Simulation summary

Formula	Symmetry	System	experiment	Theory	Remark	Calculated smallest direct gap [eV]
Pb2STe	#160	(11-20) surface plane, 6.4 Å thick film	-	MS0	-	1.394
SnCs2Br4I2	#139	(100) surface plane, 4.0 Å thick film	SnCs2Br4I2 (alloy, Fm-3m): band gap 1.63 eV (film, from diffuse reflectance spectra)	HISS	-	2.992
BiGaSe3	P21/m	-	-	DFT-HSE06	-	1.312
magnesium orthogermanate	#70	(001) surface plane, 13.5 Å thick film	Mg2GeO4 (spinel, Fd-3m): optical gap 5.1 eV (film, spectroscopic ellipsometry)	rev-vdW-DF2	-	2.970
KNa2P	Fm-3m	(110) surface, 10.1 Å film	-	DFT-HSE06	-	0.701
SnSi2Ge3	Cmc21	(010) surface, 10.5 Å film, hydrogen-capped	-	DFT-HSE06	-	0.620
GaInSSe	#31	(100) surface plane, 11.7 Å thick film	-	DFT (LDA)	-	1.230
MoCa2N3	#2	-	-	DFT-HSE06	-	1.976
Zn2Cd3S3Te2	#8	-	-	DFT-HSE06	-	1.462
BeSr3N2O	#123	(110) surface plane, 10.6 Å thick film	-	HISS	-	2.218
BaAgSbSe3	P21/m	(001) surface, 9.0 Å film	-	DFT-HSE06	-	2.016
AgYSrSTe2	#63	(010) surface plane, 7.1 Å thick film	-	DFT-r2SCAN	-	1.524
MgK2GeS4	#121	-	-	DFT-HSE06	-	4.207
YbH2O2Cl	#11	-	-	DFT-HSE06	doubtful; 4f levels left out	6.269
hexagonal barium bromide	-	(10-10) surface plane, 7.3 Å thick film	-	evGW0@r²SCAN	-	7.989
Zn4MgSe5	#82	(100) surface plane, 4.5 Å thick film	-	HSEsol	-	3.146
Y2O3	-	(001) film, about 13 Å thick	-	HISS	-	4.070
PbMg2S3	#164	-	-	HISS	-	2.944
cadmium(II) oxide	#176	(10-10) surface plane, 12.3 Å thick film	CdO (Fm-3m): smallest direct gap 2.26 eV (polycrystal, optical, degenerate n-type, annealed at 900 C, Burstein shifted, photocurrent spectroscopy)	DFT-HSE06	-	1.750
SnZrSe4	#13	-	-	HSE06+D3	-	1.093
AlGaInP3	#9	(010) surface plane, 5.9 Å thick film	-	GW (G0W0@PBEsol)	-	1.914
Pb2UTeO8	#14	-	-	DFT-HSE06	-	3.682
Zn2MgSe2Te	#8	(010) surface plane, 6.2 Å thick film	-	DFT-PBEsol	-	2.112
Bi2Sr4O	#107	-	-	DFT-HSE06	-	1.638
CaMg5Se6	C2/m	(010) surface, 17.6 Å film	-	DFT-PBEsol	-	0.967
AlIn5As6	#157	(10-10) surface plane, 19.1 Å thick film	-	mTASK	-	1.603
ZrCu4S4	#121	(001) surface plane, 16.0 Å thick film	-	DFT-r2SCAN	-	1.664
IrAgCs2Cl6	#225	-	-	sX-LDA	-	2.070
Li2SeI6	R-3	sheet, 1 layer	-	HSE06+D3	-	2.656
Al2Ga3PSb4	#160	(11-20) surface plane, 6.4 Å thick film	-	HISS+SOC	-	0.911
ThFr2I6	#164	(10-10) surface plane, 14.5 Å thick film	-	TASK	-	3.996
SrBaTe2	#160	(11-20) surface plane, 9.4 Å thick film	-	DFT-PBEsol	-	1.897